First-principles data

crystal	space group	system	method	remark	result	expt.
Mg4SnSiO8	F-43m	+3% biaxial strain in the (001) plane, other dimensions held	PBE	-	conduction-band effective mass 0.31 m0	-
Nb3Mo3PtAl	R3, rhombohedral	+1% uniaxial deformation along [0001]	PET-OMAD-S (machine-learned potential)	-	cell volume per atom 16.0 Å3/atom	-
CaF2-type cobalt disilicide	-	+1.6% (001) biaxial strain, out-of-plane dimension fixed	GFN1-xTB (tight binding)	-	frequency of the lowest Γ-point optical mode (negative values denote imaginary frequencies) 269.4 cm^-1	-
MgZn3O4	Pc	-	BLYP	-	computed Eg 1.50 eV	MgZn3O4 (alloy, P63mc): band gap = 3.83 eV (film, optical absorption)
2H-silver	-	-	GFN1-xTB (tight binding)	-	frequency of the lowest Γ-point optical mode (negative values denote imaginary frequencies) 65.74 cm^-1	-
K2NaGaP2	Ibam, orthorhombic	-1.5% uniaxial deformation along [010]	PBE+D4	-	conduction-band effective mass 0.18 m0	-
CsGeI2Br	P4/mmm	-	PBEsol	-	G_VRH 13.22 GPa; E_VRH 33.33 GPa; C11 52.97 GPa; C12 5.60 GPa; C13 9.65 GPa	-
Ag3IBr2	P-3m1	-	PBE+D4	-	frequency of the lowest Γ-point optical mode (negative values denote imaginary frequencies) 34.72 cm^-1	-
Mo3Si (trimolybdenum silicide)	Fm-3m, cubic	-	PBEsol	doubtful: it includes the strain energy of another functional's geometry	formation energy from the elements -0.09 eV atom⁻¹	Mo3Si (Pm-3n): formation enthalpy = -125 kJ/mol (give or take 0.016, at 298 K, by combustion calorimetry)
TiSiO4	P-6m2	-	HSE06	-	computed min. direct gap 5.643 eV	-
NaBiH6	R-3, rhombohedral	-	MACE-MPA-0 (machine-learned potential)	-	cell volume per atom 14.4 Å3/atom	-
ordered Li3Cd0.5Zn0.5	R-3m, rhombohedral	(0001) in-plane biaxial strain of -3.6%	PBE	-	electronic DOS in a window of about ±0.2 eV centered on the Fermi energy 0.411 states/eV per atom	-
TaSiC2	P3m1, trigonal	-	SevenNet-0 (machine-learned potential)	-	C44 54.70 GPa; Poisson's ratio (Voigt–Reuss–Hill average) 0.347; longitudinal wave speed cL in a polycrystal 6.191 km s⁻¹; polycrystalline transverse sound velocity 2.999 km s⁻¹; elastic Debye temperature θD 436.0 K	-
ZnGeAs2 (zinc germanium arsenide)	R3m, rhombohedral	-	LDA	-	cell volume per atom 22.0 Å3/atom	ZnGeAs2 (I-42d): volume = 22.40 Å³/atom (diffraction)
B2 MnZn	-	-	AM05	-	cell volume per atom 12.9 Å3/atom	volume = 14.47 Å³/atom (diffraction)
cubic potassium cadmium fluoride	Pm-3m, cubic	-	PET-OMat-S (machine-learned potential)	-	cell volume per atom 17.9 Å3/atom	KCdF3 (Pnma): volume = 16.13 Å³/atom (diffraction)
Cs2MnAs2O7	Cc, monoclinic	-	r2SCAN	-	largest on-site spin moment 4.530 μB	-
YYbAl2O6	P-3m1	+1.2% shear strain between [1-100] and [0001]	r2SCAN	4f levels left out	computed min. direct gap 4.758 eV	-
AlBAs2	P-3m1, trigonal	-	PBEsol	doubtful: it includes the strain energy of another functional's geometry	formation energy from the elements 0.18 eV atom⁻¹	-
Hf2ZrNbO8	P-4m2, tetragonal	-	PBE	-	cell volume per atom 11.2 Å3/atom	-
LuTaO4 (lutetium tantalate)	P-4m2, tetragonal	-	PBEsol	-	directional harmonic mean hole mass ⟨1/mh*⟩⁻¹ 1.485 m0	-
ScSn2BiO6	Imm2, orthorhombic	under an applied pressure of 2 GPa	PBE	-	conduction-band effective mass 0.65 m0	-
ordered SiAs0.5P0.5	-	2D slab, ε_biax = -1% in plane	AM05	-	electron affinity χ 3.60 eV	-
H2PbRu2As2O10	C2/m, monoclinic	-	LDA	not the ground state; doubtful: it includes the strain energy of another functional's geometry	formation energy from the elements -1.25 eV atom⁻¹	-